First-principles data

At the r²SCAN level, Al<sub>5</sub>N<sub>2</sub>P<sub>3</sub> in R3m, no. 160 shows a computed bandgap of 0.37 eV.
At the r²SCAN level, SnPb<sub>4</sub>SeTe<sub>4</sub> in C2/m, no. 12 shows a mean Pb–neighbor distance (6 nearest neighbors) of 3.225 Å and a mean Sn–neighbor distance (6 nearest neighbors) of 3.182 Å.
At the MS-PBEl level, MnP-type NiSi shows an average volume per atom of 11.8 A^3/atom. As measured, NiSi (Pnma) has a volume of 12.09 Å³/atom (diffraction).
At the r²SCAN level, PbGe<sub>2</sub>Si<sub>2</sub> in R3m, no. 160 (constrained to the SnGe<sub>2</sub>Si<sub>2</sub> lattice) shows a lowest optical phonon frequency at Γ (imaginary shown as negative) of 32.10 cm⁻¹.
According to PBEsol, La<sub>2</sub>Ge<sub>2</sub>Se in R-3m, no. 166 has an average volume per atom of 25.0 A^3/atom.
According to r²SCAN, HfZrTiMnAl3 in P3m1 (remark: doubtful) has an average volume per atom of 17.5 A^3/atom.
According to PBEsol, CaLaNi<sub>2</sub>Si<sub>4</sub> in Amm2, no. 38 ((100) biaxial strain, ε = +2%) has a lowest optical phonon frequency at Γ (imaginary shown as negative) of 110.0 cm⁻¹.
According to PBEsol+D3, LiSr<sub>2</sub>NSe in P4/mmm, no. 123 (remark: doubtful: the gap is so narrow that the bands may be crossed or inverted) has a computed smallest direct gap of 0.274 eV.
According to GFN1-xTB (tight binding), kawazulite (Bi<sub>2</sub>Te<sub>2</sub>Se) (uniaxial strain ε = +1.5% along [1-100]) has a lowest optical phonon frequency at Γ (imaginary shown as negative) of 41.63 cm⁻¹.
At the HSE06+D3 level, CO<sub>2</sub> in Pa-3, no. 205 (under an applied pressure of 4 GPa) shows a computed smallest direct gap of 8.951 eV.
According to Hartree-Fock, Zn<sub>3</sub>V<sub>2</sub>O<sub>8</sub> in P-1, no. 2 (under an applied pressure of 15 GPa) has an average volume per atom of 10.8 A^3/atom.
According to GFN1-xTB (tight binding), In<sub>4</sub>NP<sub>3</sub> in Amm2, no. 38 has an average volume per atom of 24.4 A^3/atom.
At the r²SCAN level, Cu<sub>3</sub>Ni<sub>3</sub>Sn<sub>2</sub> in Fmmm, no. 69 (remark: without LO-TO splitting) shows an ω<sub>max</sub>(Γ) of 248 cm⁻¹.
According to PBEsol, Pb2GeSn in P3m1 (-1.6% biaxial strain in the (0001) plane) has a N(E) within ~0.2 eV of E<sub>F</sub> of 0.189 states/eV per atom and a mean biaxial stress (tension positive) of -1.272 GPa.
At the HSE06 level, Heusler Co<sub>2</sub>FeSi ((001) biaxial strain, ε = +2.25%) shows a N(E) within ~0.2 eV of E<sub>F</sub> of 0.117 states/eV per atom, a spin polarisation in the vicinity of the Fermi level of 100 %, a largest atomic spin magnetic moment of 3.319 μB, a strain-induced change in total energy of 12.14 meV per atom and a mean biaxial stress (tension positive) of 7.226 GPa. In experiments on unstrained Co2FeSi (L2_1 full Heusler, Fm-3m), the ordered moment is 2.6 μB (for Fe, 300 K, XMCD at L2).
According to HSE06, MoNiGe<sub>2</sub> in P4mm, no. 99 has a N(E) within ~0.2 eV of E<sub>F</sub> of 0.492 states/eV per atom and an average v<sub>F</sub> of 4.358 10⁵ m/s.
At the r²SCAN level, MgCdZn2Se4 in R3m (on the lattice of MgCdZn2S4) (remark: without LO-TO splitting) shows an ω<sub>max</sub>(Γ) of 376 cm⁻¹.
At the PBEsol level, YAuSe<sub>2</sub> in R-3m, no. 166 shows a formation enthalpy of -1.06 eV per atom.
According to PBEsol, NaCaYF<sub>6</sub> in P3, no. 143 has a lowest optical phonon frequency at Γ (imaginary shown as negative) of 76.34 cm⁻¹, a ⟨ε<sub>∞</sub>⟩ of 2.432, an orientationally averaged refractive index in the long-wavelength limit of 1.560 and a refractive index difference n<sub>e</sub> − n<sub>o</sub> of 0.028.
According to PBEsol, TaNb<sub>3</sub>V<sub>6</sub>Al<sub>2</sub> in R3m, no. 160 has a N(E) within ~0.4 eV of E<sub>F</sub> of 1.064 states/eV per atom, a modulus of rigidity (Hill average) of 72.93 GPa, an aggregate Young's modulus Y (VRH) of 193.4 GPa, a max. Γ phonon freq. (computed cell) of 460.0 cm⁻¹, an enthalpy of mixing ΔH<sub>mix</sub> from the R-3m end members Nb<sub>2</sub>V<sub>3</sub>Al and Ta<sub>2</sub>V<sub>3</sub>Al of 0.157 meV per atom and a Poisson's ratio (Hill) of 0.326.
According to PBEsol on HSE06 bands + SOC, Mg<sub>3</sub>CaO<sub>4</sub> in Cmmm, no. 65 has an electron mobility (directional average, 300 K) of 180.3 cm2/V·s.
At the r2SCAN+D3(BJ)-ATM level, YTaO<sub>4</sub> in C2/m, no. 12 shows a computed smallest direct gap of 4.969 eV. As measured, YTaO4 (C2/c) has a band gap of 5.0 eV (transmittance).
According to PBEsol, NaSr2LaSe4 in P2/m has a formation enthalpy of -1.88 eV per atom.
At the r²SCAN level, AgCuZnGeSe<sub>4</sub> in I-4, no. 82 (constrained to the AgCuZnSnSe<sub>4</sub> lattice) shows a computed smallest direct gap of 0.192 eV.
According to r2SCAN+D3(BJ), W<sub>3</sub>MoS<sub>2</sub>Se<sub>6</sub> in Pmm2, no. 25 has an average volume per atom of 19.9 A^3/atom.
At the r²SCAN level, CsRbLi2Hg2S4 in Cmm2 shows a total (electronic + ionic) dielectric constant of 9.5.
According to PBEsol, In<sub>6</sub>GaAlAs<sub>8</sub> in R3m, no. 160 has a formation enthalpy of -0.22 eV per atom.
According to MACE-MPA-0 (machine-learned potential), K2Na2MgZn3P4 in Fmm2 (+3% uniaxial strain along [100], other dimensions held) has a strain-induced change in total energy of 4.537 meV per atom and a tension-positive uniaxial stress of 2.106 GPa.
At the MACE-MPA-0 (machine-learned potential) level, MnTiF<sub>6</sub> in Fm-3m, no. 225 (uniaxial strain ε = -1% along [111]) shows a lowest optical phonon frequency at Γ (imaginary shown as negative) of -25.23 cm⁻¹.
According to MEAM (force field), MnFe<sub>3</sub> in P6<sub>3</sub>/mmc, no. 194 has a lowest optical phonon frequency at Γ (imaginary shown as negative) of 100.0 cm⁻¹.
At the r²SCAN level, K<sub>2</sub>PbSeTe in P2<sub>1</sub>/m, no. 11 shows a mean nearest-neighbor distance d<sub>NN</sub>(Pb) of 2.684 Å.
According to LDA, Li<sub>4</sub>Ba<sub>2</sub>Ca<sub>2</sub>Sb<sub>3</sub>As in Cm, no. 8 (remark: doubtful: it includes the strain energy of another functional's geometry) has an enthalpy of mixing ΔH<sub>mix</sub> from the P-3m1 end members Li<sub>2</sub>BaCaAs<sub>2</sub> and Li<sub>2</sub>BaCaSb<sub>2</sub> of 9.935 meV per atom.